Calculated properties

crystal; space group; case; theory; remark; result; observed
CsKTeSe; P3m1, trigonal; -; WC; -; mean electron mass 0.36 m_e; -
MnFe2Si; P4/mmm, tetragonal; uud spin arrangement; LDA (VWN); -; computed band gap 0.00 eV; -
L12 AgCu3; Pm-3m, cubic; -; WC; without LO-TO splitting; top optical phonon 249 cm-1; -
NiCo2TiO6; R3; -; optB88-vdW; -; net moment 0.20 μB/atom; -
L12 ScIr3; Pm-3m; -; DFT-LDA; -; "elastic constant C44 194.7 GPa; Poisson's ratio (Hill average) 0.297; longitudinal speed of sound in a polycrystal 5.137 km/s; transverse speed of sound in a polycrystal 2.760 km/s; elastic Debye temperature 376.3 K"; -
Hf4PtPd; P4/mmm; +1.5% biaxial strain in the (001) plane; HSE06 hybrid DFT; -; density of states within about 0.2 eV of the Fermi level 0.430 states/eV per atom; -
Zr3TiO8; P-43m, cubic; under 2.5 GPa; r2SCAN meta-GGA; doubtful; mean electron mass 2.02 m_e; -
Nb3S2Te4; P3m1, trigonal; -; DFT-LDA; doubtful: it includes the strain energy of another functional's geometry; energy of formation -0.66 eV/atom; -
C6H12N2O4Sn; C2/c; -; HISS+SOC; -; computed band gap 5.70 eV; -
HfV4CN4; R3m; on the lattice of HfNb4CN4; DFT (PBEsol); doubtful; computed band gap 0.00 eV; -
rock-salt GaTe; Fm-3m; +0.5% uniaxial strain along [110]; DFT (PBEsol); -; volume 24.3 Å³/atom; unstrained GaTe (C2/m): volume = 29.94 Å³/atom (diffraction)
Gd4BiSbN4; P4/mmm, tetragonal; -; HSE06 hybrid DFT; -; computed band gap 0.00 eV; -
Al4GeO4; Cmc21; -; SevenNet-l3i5 (machine-learned potential); -; "shear modulus (Hill average) 21.86 GPa; Young's modulus (Hill average) 60.60 GPa; Poisson's ratio (Hill average) 0.386; longitudinal speed of sound in a polycrystal 6.480 km/s; transverse speed of sound in a polycrystal 2.792 km/s; elastic Debye temperature 372.0 K"; -
Ca2SbI; P3m1, trigonal; fixed Ca2BiI cell; DFT (PBEsol); -; computed band gap 1.63 eV; -
Pb5S2Se2Te; C2/m, monoclinic; uniaxial strain ∥ [010]: -1.5%; r2SCAN meta-GGA; -; "energy relative to the unstrained cell 2.727 meV/atom; uniaxial stress, positive in tension -1.995 GPa"; -
rock-salt SnTe; Fm-3m; -2.4% uniaxial strain along [001]; AM05; -; "energy relative to the unstrained cell 7.990 meV/atom; uniaxial stress, positive in tension -3.543 GPa"; -